DFT results

With rigid-ion Morse (force field), we obtain for GeSi₂O₆ in C222, No. 21 ((001) plane strained biaxially by -0.75%) an E(ε) − E(0) of 0.687 meV per atom and an average in-plane stress (tensile positive) of -0.987 GPa.
Calculations on HfSSe in P3̄m1, No. 164 (at a pressure of 8 GPa) with B3PW91 (remark: doubtful: the step to a band edge, which was taken from another method's bands, may not hold here) yield a calculated bandgap of 0.77 eV.
Calculations on SnS in P4/nmm, No. 129 with DFT-LDA yield a lowest optical-branch frequency at the BZ center (negative for an imaginary mode) of 66.82 cm⁻¹.
With MACE-MPA-0 (machine-learned potential), we obtain for Al₄As₃P in P4̄3m, No. 215 a Hill shear modulus of 38.31 GPa, a VRH Young's modulus of 100.4 GPa, an elastic stiffness coefficient c11 of 121.5 GPa, an elastic stiffness coefficient c12 of 72.08 GPa and an elastic stiffness coefficient c44 of 51.39 GPa.
With HSE06+D3(BJ), we obtain for cuprite (Cu₂O) ([111] axis strained uniaxially by -3%) a calculated bandgap of 2.08 eV. Measurements on unstrained Cu2O (Pn-3m) find a band gap of 2.0 eV (bulk).
Calculations on GeHf5N8 in I-4 (+2% biaxial strain in the (001) plane) with TPSS yield a calculated bandgap of 1.89 eV.
With DFT (PBEsol), we obtain for Ag3Sb in Pmm2 (+1% biaxial strain in the (001) plane) a V/N of 19.0 Å^3/atom. When unstrained Ag3Sb (Pmm2) is measured, the volume is 18.69 Å³/atom (diffraction).
With PBE+D3(BJ), we obtain for PbHgO₂ in Pmma, No. 51 (remark: doubtful) a unit cell dimension c of 5.324 Å and a mean Hg-site bond distance (CN = 5) of 2.507 Å.
With r2SCAN meta-GGA, we obtain for BN in P6₃/mmc, No. 194 a calculated direct band gap of 4.219 eV. Measurements on BN (hexagonal (layered), P63/mmc) find a smallest direct gap of 6.42 eV (film, 300 K, photocurrent excitation spectroscopy).
Calculations on Sc₅Al₂N₇ in C2/m, No. 12 with DFT (PBE) yield a V/N of 10.7 Å^3/atom.
With HSE06@PBE, we obtain for SiO₂ in Pna2₁, No. 33 a calculated bandgap of 7.54 eV. When SiO2 (hexagonal, P3121) is measured, the band gap is 8.9 eV (direct).
With SCAN, we obtain for Pb₅Ge₇ in P3, No. 143 an average DOS within approximately ±0.4 eV of the Fermi level of 0.260 states/eV per atom.
Calculations on HfZrO₄ in P4̄m2, No. 115 ((001) plane strained biaxially by +1.5%) with DFT (PBEsol) (remark: doubtful) yield a low-frequency dielectric constant of 153.3. In experiments on Hf0.5Zr0.5O2 (ferroelectric orthorhombic, Pca21), the static permittivity is 40 (film, 10 nm, C-V measurement).
With PET-OMat-S (machine-learned potential), we obtain for ScZnAlO4 in R3m a V/N of 11.1 Å^3/atom.
Calculations on Na₄TeO₅ in P1̄, No. 2 (at a pressure of 8 GPa) with PET-OMat-S+D3(BJ) (machine-learned potential) yield a V/N of 11.0 Å^3/atom. Measurements on Na4TeO5 (P-1) at ambient pressure find a volume of 11.88 Å³/atom (diffraction).
Calculations on BAlN₂ in Cm, No. 8 with DFT (PBEsol) yield a mass per unit volume of 3.372 g cm⁻³, a nearest-neighbor distance averaged over all atoms of 1.662 Å, a unit-cell edge length a of 10.43 Å, a unit-cell edge length b of 2.821 Å, a unit cell dimension c of 4.975 Å and a β angle of the conventional unit cell of 117.7 degrees.
With GFN1-xTB (tight binding), we obtain for In₇NP₆ in Imm2, No. 44 a lowest optical-branch frequency at the BZ center (negative for an imaginary mode) of 38.37 cm⁻¹.
Calculations on Cs₂PdI₂F₄ in C2/m, No. 12 ([010] axis strained uniaxially by -1%) with DFT (PBE) (remark: doubtful: the cell may not be fully relaxed) yield an average Poisson strain of 0.316 %.
With PBE0@PBE, we obtain for SnGeO₄ in Cmmm, No. 65 (+0.75% shear deformation between [010] and [001]) a calculated bandgap of 3.07 eV.
With PET-MAD-S 1.6 (machine-learned potential), we obtain for Sc₂AgAl in F4̄3m, No. 216 a lowest optical-branch frequency at the BZ center (negative for an imaginary mode) of 127.5 cm⁻¹.
With r2SCAN meta-GGA, we obtain for a free-standing 2D crystal of Ga₄TeSeS₂ a unit-cell edge length a of 3.768 Å, a unit-cell edge length b of 6.502 Å, a nearest-neighbor distance averaged over all atoms of 2.430 Å, a z_max − z_min of the atomic positions of 4.851 Å, a distance from gallium to the closest atom in its first coordination shell of 2.384 Å and a first-shell Ga bond distance (max.) of 2.616 Å.
Calculations on CoPdNi₂Si₈ in Cm, No. 8 ((001) plane strained biaxially by +1.6%) with DFT (PBEsol) yield a V/N of 13.7 Å^3/atom.
Calculations on Ca₄Cr₇O₁₆ in Fmm2, No. 42 with PBE+U yield a unit-cell edge length a of 13.11 Å, a unit-cell edge length b of 13.34 Å and a unit cell dimension c of 10.32 Å.
With HSE06 hybrid DFT, we obtain for Al5P3Sb2 in R3m a calculated direct band gap of 1.080 eV.
Calculations on C3Si in P-4m2 with PET-OMAD-S (machine-learned potential) yield a compression modulus of 271 GPa.
With DFT (PBEsol), we obtain for Hf4AuAgAl6 in C2/m (+1% biaxial strain in the (001) plane) a V/N of 17.3 Å^3/atom.
Calculations on a free-standing 2D crystal of TiSSe with GFN1-xTB (tight binding) yield an average two-dimensional elastic modulus E2D of 41.62 N/m.
With DFT (PBE), we obtain for InCuO in Cmme (at 6 GPa) an average DOS within approximately ±0.2 eV of the Fermi level of 0.138 states/eV per atom.
Calculations on Li₂VO₂ in C2/m, No. 12 with rSCAN (remark: doubtful: it includes the strain energy of another functional's geometry) yield a formation energy of -2.10 eV atom⁻¹.
With DFT (PBEsol), we obtain for δ-Ni₂Al₃ a V/N of 13.5 Å^3/atom.
With DFT (PBE), we obtain for PtAg₃ in P2/m, No. 10 an average distance from the Ag site to its first coordination shell of 2.973 Å.
Calculations on a sheet of InSe (+1.6% uniaxial strain in its plane, at right angles to a shortest lattice vector) with DFT (PBE) yield an electron affinity of 4.65 eV.